FeSbO3 (Pnma) / r2SCAN+U / ΔH_f: -1.4 eV atom⁻¹
MgBe2Te3 (Cmc21) / diffusion Monte Carlo on cohesion (with LDA's fixed nodes) / diffusion Monte Carlo cohesive energy: 3.28 eV atom⁻¹
HgAg2GeTeSe3 (Cm) / r²SCAN / average volume per atom: 28 Å³ per atom
GaHf4N2 (Cmcm) / r²SCAN / G: 103.3 GPa / Young's modulus of elasticity: 263 GPa
SbSe2 (C2/m) / r²SCAN / magnetic moment per atom: 0.0 μB/atom
AsSe2 (C2) / r2SCAN+rVV10 / bulk modulus: 19 GPa
Mn2ErGe2 (112) (I4/mmm) / r²SCAN / vacuum work function: 4.2 eV
CsSi2O5H (C2/m) / r²SCAN / calculated E_g: 5.2 eV
β-Y2Si2O7 (C2/m) / derived from the RPA on the volume (on r2SCAN's orbitals) / theoretical density from the RPA equilibrium volume: 4.01 g/cm3; vs experiment: density = 4.02 g/cm³ (β, theoretical (X-ray) density)
Hf2CN (R-3m) / r²SCAN / mass density: 13.19 g/cm3 / energy above the convex hull of competing phases: 9 meV per atom / cohesive energy: 7.84 eV atom⁻¹ / density of states at the Fermi level: 0.22 per eV per atom
BaRh2Si9 (C2/c) / HSE / calculated smallest direct band-gap energy E_g,dir: 0.55 eV / calculated band gap with SOC: 0.35 eV
CuCd2GaTe4 (I-42m) / HSE06, with r2SCAN's spin-orbit correction / calculated bandgap of the PV cell absorber: 1.14 eV
orthorhombic dinickel silicide / r²SCAN / G: 72 GPa / Young's modulus of elasticity: 195 GPa; vs experiment: Young's modulus = 160.88 GPa
Rb2NaGaF6 (Fm-3m) / AFQMC on cohesion (against r2SCAN) / AFQMC correction to the cohesive energy: 0.02 eV atom⁻¹
ZrHfPb2O6 (R3) / the RPA on formation and cohesion (on r2SCAN's orbitals) (remark: from hcp Zr) / ΔE_f^RPA: -2.72 eV atom⁻¹
CaRbI3 (Pnma) / r²SCAN / bulk modulus: 14 GPa
fcc Ir (Fm-3m), (111) surface / r²SCAN / surface energy per unit area: 2.5 J m⁻²
Cu2Y3 (110) (P4/mbm) / r²SCAN / vacuum work function: 3.2 eV
SrLi2Br4 (C2/m) / AFQMC on cohesion (with the RPA's size correction) / AFQMC cohesive energy: 3.57 eV atom⁻¹ / proportion of the cohesion energy arising from correlation effects: 23.9 %
Ruddlesden-Popper dibarium stannate (I4/mmm) / AFQMC on cohesion (with the RPA's size correction) / AFQMC cohesive energy: 5.23 eV atom⁻¹ / proportion of the cohesion energy arising from correlation effects: 40 %
manganese(II) chromite (Fd-3m) / r2SCAN+U / maximum local magnetic moment: 4.02 μB / magnetisation μ_0M: 0.15 T / magnetic energy difference ΔE = E_other − E_FM (lowest-energy other order): -25 meV per magnetic atom; vs experiment: saturation moment per atom = 0.171 μB (spinel)
Ni2CoLa8 (Pbcm) / r²SCAN / maximum local magnetic moment: 0.16 μB / magnetisation μ_0M: 0.03 T / absolute spin polarisation at the Fermi level: 3 %
elemental silicon / AFQMC on the volume (with the RPA's size correction) / bulk modulus K calculated with AFQMC: 99.6 GPa / volume from auxiliary-field quantum Monte Carlo: 20.05 Å³ per atom / auxiliary-field quantum Monte Carlo correction to the volume: -0.6 %; vs experiment: bulk modulus = 97.8 GPa, volume = 20.02 Å³/atom (diffraction)
Pd4Ca3P4 (Immm) / r²SCAN / ΔH_f: -1.0 eV atom⁻¹
Fe5K2Se5 (I4/m) / r²SCAN (remark: the magnetic order is undecided) / magnetic moment per atom: 0.0 μB/atom
Cs3Te22 (100) (I4/m) / r²SCAN / vacuum work function: 4.7 eV
GaTi6Sb (Pm-3) / GGA-PBEsol / mass density: 6.05 g/cm3 / energy above the convex hull of competing phases: 17 meV per atom / density of states at the Fermi level: 1.49 per eV per atom
Ti3C2H (0001) (R3m) / r²SCAN / surface energy per unit area: 1.5 J m⁻²
BaB4S7 (Pmn21), (011) surface / r²SCAN (remark: may be polar) / surface energy per unit area: 0.5 J m⁻²
Au3PSe4 (Pmn2_1) / r²SCAN / ΔH_f: 0.0 eV atom⁻¹
cobalt monoboride (Pnma) / a learned potential, quasi-harmonic to first order, on a structure that the potential relaxed and DFT didn't / α_L (directional avg., 300 K, ML potential): 7.6 10⁻⁶/K / average coefficient of linear thermal expansion between 300 and 1000 K from a machine-learned interatomic potential: 9.4 10⁻⁶/K / Grüneisen γ (300 K, ML potential): 1.70 / (∂P/∂T)_V at 300 K from a machine-learned interatomic potential: 6.57 MPa/K / MLIP-predicted coefficient of thermal expansion α_a at 300 K: 9.4 10⁻⁶/K / b-axis CTE at 300 K (ML potential): 3.8 10⁻⁶/K
layered LiMoO2 (R-3m) / r2SCAN+rVV10 / bulk modulus: 186 GPa